1. (1 5 0) In3Pt4Sr2 surface [Cmce]: r²SCAN work function 3.42 eV
2. Au3Tm3Sb4 [I-43d]: HSE formation energy -0.88 eV/atom
3. NbSbO5 [Cc]: r²SCAN bulk modulus 39 GPa
4. AsPO5 [P212121]: r2SCAN+rVV10 density 3.96 g/cm³, energy above competing phases -85 meV/atom, cohesive energy 4.75 eV/atom
5. (0 0 1) SnMgAsP surface [I212121]: r2SCAN+rVV10 surface energy 0.88 J/m2
6. Ag2MgSiSe3S [Cm]: HSE lattice thermal conductivity in its best direction at 300 K by the Boltzmann equation in HSE06 1.25 W/(m K)
7. Fe6HfGe6 [P6/mmm]: r²SCAN bulk modulus 144 GPa
8. SnHfO4 [P2/c], wavelength: 193, thickness: 1200, diameter: 40, bias: 3, gap: HSE06, bands: semilocal: HSE06, with r2SCAN's spin-orbit correction calculated band gap in the photodiode 5.27 eV
9. Ba4SI3 [R-3m]: r²SCAN bulk modulus 27 GPa
10. WCaBa2O6 [I4/m]: r²SCAN formation energy -3.08 eV/atom
11. Zn5TeSe4 [I-4m2]: r2SCAN+rVV10, harmonic root-mean-square displacement of Te along one axis at 298 K by r2SCAN with dispersion forces 0.0999 Å
12. NaCl-type ScS, spin-orbit: if heavy: isotropic Eliashberg theory in r2SCAN superconducting temperature by isotropic Eliashberg theory in r2SCAN, with any correction for spin-orbit coupling 8.2 K
13. Zr3HfC2 [P-3m1]: r2SCAN, from the Fermi surface mean plasma frequency 2.79 eV
14. CdAg2GeS4 [Pmn21]: ensemble Monte Carlo (on r2SCAN's valleys corrected by HSE06) fall of the electrons' velocity between the field of its maximum and twice that field 28 %, maximum drift velocity of electrons 1.73 10⁷ cm/s, field at which electrons reach 90% of their maximum velocity 37 kV/cm, electron mobility along the field by Monte Carlo 540 cm²/(V s), field at the electrons' peak velocity 49 kV/cm, mean energy of electrons at 100 kV/cm 0.698 eV
15. Au3Ba2Si [Imm2]: r2SCAN+rVV10 shear modulus 22 GPa, Young's modulus 59 GPa
16. Pd12Pr2As7 [P-3]: r²SCAN density 9.57 g/cm³, energy above competing phases -6 meV/atom, states at Fermi level 0.46 per eV per atom
17. Mg2NiTa2O8 [C2/m], temperature: 300, grain: 50: r²SCAN (remark: without scattering by spins) lattice thermal conductivity in its best direction at 300 K by the Boltzmann equation in r2SCAN 18.37 W/(m K), mean lattice thermal conductivity with one isotope of each element at 300 K by the Boltzmann equation in r2SCAN 10.69 W/(m K), lattice thermal conductivity along a at 300 K by the Boltzmann equation in r2SCAN 5.14 W/(m K), lattice thermal conductivity along b at 300 K by the Boltzmann equation in r2SCAN 18.37 W/(m K), lattice thermal conductivity along c at 300 K by the Boltzmann equation in r2SCAN 7.72 W/(m K)
18. defect chalcopyrite Ga2ZnS4: r²SCAN density 3.77 g/cm³, energy above competing phases -30 meV/atom, cohesive energy 3.60 eV/atom; vs measured: density = 3.8 g/cm³ (thiogallate)
19. PbZr3O [Cmcm]: r²SCAN resistivity at 300 K of a square wire 8 nm wide in r2SCAN 121.1 μΩ cm
20. Y2Cu2O5 [Pnma]: Boltzmann equation in r2SCAN+U (remark: without scattering by spins) ratio of the lattice thermal conductivity in r2SCAN+U at 300 K in the best direction to that in the worst 1.03, lattice thermal conductivity in r2SCAN+U at 300 K in the worst direction 6.42 W/(m K), mean lattice thermal conductivity at 300 K by the Boltzmann equation in r2SCAN+U 6.52 W/(m K)
21. TeOF2 [P21]: HSE calculated least direct gap 5.69 eV
22. La3RhSe2 [Immm], spin-orbit: if heavy: r²SCAN logarithmic mean energy of the phonons that couple in r2SCAN, with any correction for spin-orbit coupling 9.0 meV, London penetration depth without defects in r2SCAN, with any correction for spin-orbit coupling 86 nm, coherence length without defects in r2SCAN, with any correction for spin-orbit coupling 366 nm, product of λ and the phonons' mean square energy in r2SCAN, with any correction for spin-orbit coupling 59 meV²
23. Ti2In2O7 [Fd-3m], temperature: 300: self-consistent phonons (a learned potential corrected by r2SCAN, on DFT's structure as the potential relaxed it when warm) lowest static frequency in the superlattice at 300 K by SCPH in a potential corrected to r2SCAN -114 cm⁻¹, static frequency of the softest mode that doubles the cell at 300 K by SCPH in a potential corrected to r2SCAN -114 cm⁻¹, static frequency of the lowest optical mode at Γ at 300 K by SCPH in a potential corrected to r2SCAN -95 cm⁻¹, anharmonicity σ at 300 K by SCPH in a potential corrected to r2SCAN 0.54, volume at 300 K by SCPH in a potential corrected to r2SCAN 11.36 Å³ per atom, anharmonicity σ, without zero-point motion, at 300 K by SCPH in a potential corrected to r2SCAN 0.60
24. MgZr5Ru6 [Immm], (011) surface: r²SCAN work function 3.64 eV
25. ZrBa6O8 [Fm-3m]: Boltzmann equation in r2SCAN share of the lattice thermal conductivity that is tunnelling between modes at 300 K by the Boltzmann equation in r2SCAN 21.29 %, ratio of the best direction's lattice thermal conductivity to the worst's at 300 K by the Boltzmann equation in r2SCAN 1.00, lattice thermal conductivity in its worst direction at 300 K by the Boltzmann equation in r2SCAN 1.80 W/(m K), mean width of the phonons, as a share of their frequency, at 300 K by the Boltzmann equation in r2SCAN 6.32 %, mean lattice thermal conductivity in r2SCAN at 300 K 1.8 W/(m K)
26. defect chalcopyrite Ga2CdTe4: r2SCANh formation energy -0.51 eV/atom
27. UMgF6 [Fm-3m]: r²SCAN density 4.32 g/cm³, energy above competing phases 48 meV/atom, cohesive energy 5.46 eV/atom
28. Al8Fe4Lu [I4/mmm]: r²SCAN net magnetic moment 0.52 μB/atom
29. HgHf2 [I4/mmm]: r²SCAN bulk modulus 123 GPa
30. spinel SnInCuS4 [Imma]: DD-r2SCANH with spin-orbit coupling calculated band gap 1.35 eV; vs measured: SnInCuS4 (alloy, Fd-3m): band gap = 1.52 eV (UV-vis-NIR spectroscopy)
31. YKSiS4 [P21]: HSE calculated band gap 3.87 eV
32. MnBaTeO6 [P312]: Boltzmann equation in r2SCAN+U (remark: without scattering by spins) ratio of the best direction's lattice thermal conductivity to the worst's at 300 K by the Boltzmann equation in r2SCAN+U 2.08, lattice thermal conductivity in its worst direction at 300 K by the Boltzmann equation in r2SCAN+U 4.71 W/(m K), mean lattice thermal conductivity at 300 K by the Boltzmann equation in r2SCAN+U 8.10 W/(m K)